First-principles data

[r2SCAN meta-GGA] HfWO₄ in P4/nmm, (001)-plane biaxial strain: +1%: N(E) within ~0.4 eV of EF = 0.660 states/eV per atom, strain-induced change in total energy = 4.025 meV per atom, mean in-plane stress (negative in compression) = 6.833 GPa
[r2SCAN meta-GGA] CoPd3 in P63/mmc: N(E) within ~0.2 eV of EF = 1.055 states/eV per atom, degree of spin polarisation around EF = -73.89 %, largest local magnetic moment (spin contribution) = 2.339 μ_B; vs lab value: CoPd3 (phase not stated): ordered moment 1.92 μB (for Co, neutron diffraction)
[DFT-LDA] α-lead monoxide in P4/nmm: calculated smallest direct gap = 2.213 eV; vs lab value: smallest direct gap 2.84 eV (300 K, optical absorption)
[r2SCAN meta-GGA] Si₇C in Pm, under an applied pressure of 10 GPa: volume per atom = 16 Å³ per atom
[r²SCAN+D3(BJ)] C₂H₆Mg in P2₁/c: formation energy from the elements = -0.2 eV atom⁻¹
[r²SCAN50] YNaSn₂S₄ in P2/m: calculated smallest direct gap = 3.324 eV
[r2SCAN meta-GGA] ordered Zr₀.₇₅Ti₀.₂₅Sb in P3m1: formation energy from the elements = -0.7 eV atom⁻¹
[HISS] CS2 in Pbcn, at 0.5 GPa: calculated energy gap = 4.1 eV
[PBEsol+DMFT] Mn₃Ir in P6₃/mmc: largest persistent d-electron local moment in the paramagnet = 0.365 μ_B, max. instantaneous d moment = 2.070 μ_B, quasiparticle mass enhancement 1/Z = 1.452
[r2SCAN meta-GGA] BaLa₂Ir in R3̄m: formation energy from the elements = -0.5 eV atom⁻¹
[HSE06 hybrid DFT] Ba₃Sc₂Bi₄ in C2/m, (100)-plane biaxial strain: +0.75%: calculated smallest direct gap = 0.952 eV
[DFT (PBEsol)] ScBi3Fe2O9 in C2/m: N(E) within ~0.4 eV of EF = 0.441 states/eV per atom, degree of spin polarisation around EF = -47.86 %, largest local magnetic moment (spin contribution) = 2.442 μ_B